Simulation summary

crystal; symmetry; system; experiment; functional; remark; result
Al₃GaInSb₅; Imm2; -; -; PET-OMat-S (machine-learned potential); -; lowest optical phonon at the zone centre (negative if imaginary) 39.37 cm⁻¹
Ga₂H₂KRb; Cm; -; -; DFT (r2SCAN); -; calculated band gap 0.00 eV
ordered CuS₀.₅Te₀.₅ (110); I-42d; 3.9 Å thick film; -; DFT (PBEsol); -; work function 5.41 eV
Co₄Sn₆Y; I-42m; -; -; DFT (PBEsol); -; "density of states within about 0.4 eV of the Fermi level 0.588 states/eV per atom; shear modulus (Hill average) 58.99 GPa; Young's modulus (Hill average) 151.4 GPa; elastic constant C11 207.9 GPa; elastic constant C12 50.11 GPa; elastic constant C13 80.23 GPa"
FeNiAs; P31m; -; -; DFT (r2SCAN); not the ground state; "lattice constant a 5.974 Å; lattice constant c 3.745 Å"
Pd2Ag7; P-31m; In substituting for Ag (next to 10 Ag and 2 Pd), 1 in 21; -; SG4; -; substitution energy -0.38 eV
HfS₂; R-3m; -; -; HSEsol; -; "calculated smallest direct gap 2.848 eV; hole mass (harmonic mean over directions) 0.360 m_e"
Li₃PTe₄; Pmn2₁; -; -; DFT (PBEsol); -; highest zone-centre vibration of the computed cell 390.1 cm⁻¹
CoIr₂Ru; I-4m2; Pt_Ru defect, 12.5% Pt doping; -; r²SCAN+rVV10; doubtful: the cells may be in different spin or electronic states, so their differences needn't come from the stated change; density of states within about 0.4 eV of the Fermi level 0.949 states/eV per atom
As₄HfNi₃PdTiZr; P1; -; -; DFT (r2SCAN); -; "lattice constant a 3.783 Å; lattice constant b 6.392 Å; lattice constant c 7.292 Å"
Cu₅Rh; Cmmm; Rh_Cu⁰ defect (site 3 of 3), 36-atom simulation cell; -; DFT (r2SCAN); -; density of states within about 0.4 eV of the Fermi level 0.593 states/eV per atom
Au₂Co₃Cu₂Sc₂; Fmm2; -; -; BEEF-vdW; -; net moment 0.35 μB/atom
Ga₂MgZr; P4/mmm; Mg_Ga⁰ defect, 32-atom simulation cell; -; DFT (PBEsol); -; density of states within about 0.4 eV of the Fermi level 0.319 states/eV per atom
Po₂SeTl₆; C2/m; -; -; DFT (PBEsol); -; "lattice constant a 17.39 Å; lattice constant b 4.552 Å; lattice constant c 8.014 Å; density 9.024 g/cm³; mean distance to the nearest neighbour 3.109 Å; β of the conventional cell 90.94 °"
LaYPS; R3m; (11-20) surface, 8.1 Å film; -; DFT (PBEsol); -; density of states within about 0.2 eV of the Fermi level 0.450 states/eV per atom
Ga₆InSb₇; Cm; Va_Ga⁰ defect (site 4 of 6), 42-atom supercell, elemental reference states; -; DFT (PBEsol); doubtful: it relaxed to a cell whose proportions differ from the given one's by over 8%; defect formation energy 1.96 eV
Mg2ZnTe3; Cc; (010) surface, 20.1 Å film; -; DFT (LDA); doubtful: it includes the strain energy of another functional's geometry; surface energy 0.45 J/m2
Co₅Pd₃; R3m; -; -; MACE-MPA-0 (machine-learned potential); -; "elastic constant C44 64.93 GPa; Poisson's ratio (Hill average) 0.312; longitudinal speed of sound in a polycrystal 5.332 km/s; transverse speed of sound in a polycrystal 2.787 km/s; elastic Debye temperature 396.3 K"
C₆Nb₃V₂W; Pm; Ta_Nb defect (site 3 of 3), site fraction 1/6; -; DFT (r2SCAN); -; "lattice constant a 5.364 Å; lattice constant b 3.085 Å; lattice constant c 7.502 Å; mean distance from the doped site to its 6 nearest neighbours 2.208 Å; change in volume per atom -0.083 %"
I₆Mg₂Sr; -; Br_I defect (next to 2 Mg and 1 Sr) in a sheet, site fraction 1/18; -; DFT (PBEsol); -; ionization energy 6.47 eV
AgAu₂Zn (11-20); R-3m; 4.3 Å thick film; -; hybrid DFT (HSE06); doubtful: it includes the strain energy of another functional's geometry; surface energy 0.94 J/m2
O₇SrV₃; Pmmn; -; a = 5.299, b = 10.527, c = 5.318 Å (315 K, diffraction, on the paper's own axes); DFT (r2SCAN); -; "lattice constant a 5.273 Å; lattice constant b 10.44 Å; lattice constant c 5.432 Å"
YPt2In; P21/m; (010) surface, 6.5 Å film; -; hybrid DFT (HSE06); -; calculated band gap 0.00 eV
Ba₂O₂RuSe₂; C2/m; As_Se defect, 12.5% As doping; -; DFT (r2SCAN); -; "net spin moment of the cell 7 μB; largest spin moment on one atom 1.241 μB"
Au3CuIn; P21/c; (110) surface, 8.7 Å film; -; vdW-DF3-opt2; -; work function 4.93 eV
Np₃Sb₄Y; Pm-3m; -; -; DFT (r2SCAN); -; "density of states within about 0.4 eV of the Fermi level 0.415 states/eV per atom; spin polarisation near the Fermi level 81.68 %; largest spin moment on one atom 3.798 μB; energy of mixing from NpSb and YSb in the Fm-3m structure -104.7 meV/atom"
Se₆Sn₂Ti; C2/m; nanosheet, layer count 2; -; DFT (LDA); -; calculated band gap 0.00 eV
AgBi₂ClSe₃; P2₁/m; -; -; PET-MAD-S 1.6 (machine-learned potential); -; energy of formation -0.52 eV/atom
Al₂GaPSb₂; P1; -; -; hybrid DFT (HSE06); -; "calculated widest gap near the Fermi level 0.866 eV; calculated gap between filled and empty levels 0.866 eV"
Al₉BaFe₂; P6/mmm; -; -; WC; -; density of states within about 0.4 eV of the Fermi level 0.589 states/eV per atom
ordered Zr₀.₆Ti₀.₄S₂; C2/m; nanosheet, layer count 1; -; r²SCAN+D3(BJ); -; calculated band gap 0.87 eV
Co₃Fe₃Ni₄; P3m1; Cu_Ni defect (next to 3 Fe and 9 Ni), 6.25% Cu doping; -; DFT (r2SCAN); doubtful: differences from other cells or methods may come from unequal k-meshes, smearings or other settings; "net spin moment of the cell 64.4 μB; largest spin moment on one atom 2.773 μB"